At the DFT (r2SCAN) level, CoIrSi (P63/mmc) shows a formation energy from the elements of -0.31 eV/atom.
According to DFT (r2SCAN), Cu2TiSe2Te (Imm2) (cell parameters taken from Cu2SnSe2Te) has an average nearest-neighbor distance of 2.477 Å and an avg. NN distance at the Ti site (4 neighbors) of 2.562 Å.
At the DFT (r2SCAN) level, La2Mo2C3 (C2/m) shows a D_calc of 6.882 g/cm³, an average nearest-neighbor distance of 2.221 Å, an a-axis length of 11.58 Å, a b lattice parameter of 4.120 Å, a c of 5.606 Å and a conventional unit cell angle β of 114.2 degrees.
According to r²SCAN+D3(BJ), C20H16Br2 (P-1) has a volume per atom of 10.3 Å3/atom. Experimentally, C20H16Br2 (P-1) has a volume of 10.60 Å³/atom (133 K, diffraction).
According to DFT (r2SCAN), Sc6ZnS2 (P-62m) (P-62m order with 0% unlike pairs) has a volume per atom of 19.1 Å3/atom.
At the DFT (LDA) level, Ag2MoBr6 (R-3) (remark: doubtful: it includes the strain energy of another functional's geometry) shows a formation energy from the elements of -0.71 eV/atom.
According to DFT (LDA), IrTl2BiO8 (Cmmm) (remark: doubtful: the smearing may have much effect on the result) has a maximum atom-resolved spin moment of 0.002 μ_B.
According to hybrid DFT (HSE06), Hg6Zn4Se2TeS7 (Pm) has a calculated lowest direct band-gap energy E_dir of 0.158 eV.
At the optB86b-vdW level, Cu3Au-type Ni3In (+1.5% [001]/[110] shear strain) shows a near-Fermi-level density of states (DOS, window half-width ≈ 0.2 eV) of 1.040 states/eV per atom, a ⟨v_F⟩ of 2.306 10⁵ m/s, a near-E_F spin polarization of -48.12 %, a maximum atom-resolved spin moment of 0.251 μ_B, a strain energy of 0.878 meV/atom and a shearing stress (τ) of 1.462 GPa.
According to HISS, V3Co (Pm-3n) has a calculated band gap E_g of 0.00 eV.
At the DFT (r2SCAN) level, La2Zr2Se7 (Fd-3m) shows a formation energy from the elements of -1.82 eV/atom.
At the AM05 level, AuNi3Sn3 (Cm) (remark: doubtful: it includes the strain energy of another functional's geometry) shows a formation energy from the elements of -0.21 eV/atom.
At the DD-RSH-CAM level, Cs2LiFeCl6 (Fm-3m) (remark: not the ground state) shows a magnetic moment per atom of 0.50 Bohr magnetons per atom.
At the DFT-PBEsol level, CeCoAl4 (Cmcm) shows a D_calc of 4.964 g/cm³, an average nearest-neighbor distance of 2.543 Å, an a-axis length of 4.041 Å, a b lattice parameter of 15.39 Å, a c of 6.604 Å and an avg. NN distance at the Ce site (15 neighbors) of 3.157 Å.
At the GLLB-SC level, Mg4S2SeTe (P3m1) (+1% equibiaxial strain in (0001)) shows a calculated lowest direct band-gap energy E_dir of 3.346 eV.
According to EAM (force field), Ni3Cu7 (C2/m) (+1% equibiaxial strain in (010)) has a volume per atom of 11.8 Å3/atom.
At the DFT (r2SCAN) level, RhPt5Cu4 (P4/mmm) shows a stiffness matrix element C33 of 254.1 GPa, a stiffness matrix element C44 of 92.52 GPa, a Voigt-Reuss-Hill Poisson ratio ν_VRH of 0.357, a longitudinal acoustic velocity (polycrystalline average) of 4.450 km/s, a transverse elastic wave velocity in the polycrystal of 2.101 km/s and a Debye temperature Θ_D from the average sound velocity of 294.3 K.
According to rMGGAC, LaNa3Se3 (R-3) has a harmonic mean of the directional hole effective masses of 1.068 mₑ.
At the MN15-L level, TiPdNi2Ge2 (P4mm) shows a magnetic moment per atom of 0.27 Bohr magnetons per atom.
According to BLYP, Sn3HfO8 (C222) (on the lattice of Sn3GeO8) has a calculated lowest direct band-gap energy E_dir of 3.337 eV.
At the DFT-PBEsol level, Ti3Mo (Immm) shows a formation energy from the elements of -0.06 eV/atom.
According to hybrid DFT (HSE06), BN (F-43m) (+2.4% shear strain between [110] and [001]) has an average nearest-neighbor distance of 1.542 Å, a smallest first-neighbour distance of nitrogen of 1.542 Å and a longest N–X distance (X = first-shell neighbor) of 1.574 Å.
At the vdW-DF-C09 level, PdNi2AgIn2 (Cmmm) shows a near-Fermi-level density of states (DOS, window half-width ≈ 0.2 eV) of 0.575 states/eV per atom.
At the rSCAN level, Ni2TaAl (P4/mmm) shows a calculated band gap E_g of 0.00 eV. Measurements on Ni2TaAl (Heusler, Fm-3m) find a band gap of 0 eV (a metal, no gap).